AlYZn2 (Fm-3m) | WC | average volume per atom: 17.7 Å³ per atom
UNi₂Sn (No. 225) | N12 | average volume per atom: 16.5 Å³ per atom [experiment: volume = 17.05 Å³/atom (diffraction)]
Sn2STe (P4/mmm) | r2SCAN+rVV10 | average volume per atom: 28.3 Å³ per atom
Mn₃GaVSe₈ (No. 160), +1% equibiaxial strain in (0001) | DFT (PBEsol) (remark: doubtful) | average volume per atom: 19.4 Å³ per atom
NiAgCu₂ (No. 10), -1% equibiaxial strain in (100) | SevenNet-0 (machine-learned potential) | average volume per atom: 13.1 Å³ per atom
Rh2CoNiAl4 (P4mm) | HSE12 | average volume per atom: 12.5 Å³ per atom
Nb₃Co₄Ge₄ (No. 71) | DFT (PBEsol) | average volume per atom: 13.6 Å³ per atom
cubic K2TeBr6 (Fm-3m) | MACE-MPA-0+D3(BJ) (machine-learned potential) | average volume per atom: 34.1 Å³ per atom [experiment: volume = 34.47 Å³/atom (diffraction)]
Ti3MoSi4 (Pmmm) | r2SCAN meta-GGA | average volume per atom: 14.4 Å³ per atom
C₆H₄ClNO (No. 4) | r2SCAN+D3(BJ) | average volume per atom: 11.5 Å³ per atom
FeNi₆Cu (No. 123) | DFT-LDA | average volume per atom: 10.2 Å³ per atom
Ag₃InAl₂Se₆ (No. 82), at 4 GPa | r2SCAN meta-GGA | average volume per atom: 24.2 Å³ per atom
C₅RuSe₅ (No. 15) | r2SCAN+rVV10 | average volume per atom: 25.4 Å³ per atom
CrWPt6 (P-6m2) | r2SCAN meta-GGA | average volume per atom: 15.1 Å³ per atom
GaPdMn₂N (No. 123) | PET-OMat-S (machine-learned potential) (remark: not the ground state) | average volume per atom: 12.8 Å³ per atom
In5Al2N3Sb4 (R3m) | r2SCAN meta-GGA | average volume per atom: 24.4 Å³ per atom